First-principles data

| Formula | Symmetry | System | Theory | Remark | Result | measured |
|---|---|---|---|---|---|---|
| Ag₃Co₃Sn₂ | Pmm2, no. 25 | +2% (100) biaxial strain | GGA-PBE | doubtful: the k-mesh, or the interpolation on it, may be too coarse | net magnetization 0.6 Bohr magnetons per atom | - |
| alpha-germanium(II) telluride | - | - | GGA-PBE | - | ΔEf -0.1 eV atom⁻¹ | formation enthalpy = -49.5 kJ/mol (powder, 298 K) |
| Ga₅PSb₄ | I4̄, no. 82 | - | PBEsol+D3 | - | volume per atom 27 Å^3/atom | - |
| BMoW | P3m1, no. 156 | - | PET-OMat-S (machine-learned potential) | - | Hill-averaged shear modulus GH 123.8 GPa; Hill Young's modulus EH 320.7 GPa; elastic stiffness coefficient c11 428.2 GPa; elastic stiffness coefficient c12 156.4 GPa; elastic stiffness coefficient c13 183.4 GPa; elastic stiffness coefficient c33 448.4 GPa | - |
| O₂SnZn | P4mm, no. 99 | - | PBE0@PBE | - | calculated direct gap Eg,dir 3.075 eV | - |
| wurtzite CuI | P63mc | - | PBE+D3(BJ) | - | energy relative to zinc blende 2.97 meV atom⁻¹ | - |
| Hg₂SSe | P3m1, no. 156 | - | PBE0 | - | calculated bandgap energy 0.5 eV | - |
| Ta2O5 | Pbam | - | SCAN | doubtful: it includes the strain energy of another functional's geometry | ΔEf -3.0 eV atom⁻¹ | Ta2O5 (β): formation enthalpy = -489 kcal/mol (powder, 298.15 K, combustion bomb calorimetry) |
| cupric tungstate (CuWO₄) | P1̄, no. 2 | +1.5% (010) biaxial strain | GGA-PBE | - | a-axis lattice constant 4.926 angstrom; unit-cell edge length b 4.898 angstrom; c-axis length 6.145 angstrom; density 7.117 g/cm^3; average distance from each atom to its closest neighbor 1.873 angstrom; minimum distance from Cu to its nearest neighbors 1.930 angstrom | CuWO4 (triclinic cuproscheelite, P-1): a = 4.709, b = 5.845, c = 4.884 Å (powder x-ray diffraction, on the paper's own axes); unstrained CuWO4 (P-1): density = 7.5 g/cm³ (298 K) |
| 3R-MoSSe | R3m, no. 160 | - | PBE+D3(BJ) | - | a-axis lattice constant 3.215 angstrom; c-axis length 18.37 angstrom; density 6.271 g/cm^3; average distance from each atom to its closest neighbor 2.443 angstrom; minimum distance from Se to its nearest neighbors 2.524 angstrom; longest Se bond length in the first coordination shell 2.524 angstrom | - |
| Mo₂SSeTe₂ | P3m1, no. 156 | - | HSE06@PBE | - | calculated bandgap energy 0.8 eV | - |
| zinc-blende GeSi | - | - | PET-MAD-S 1.6 (machine-learned potential) | - | ΔEf 0.0 eV atom⁻¹ | - |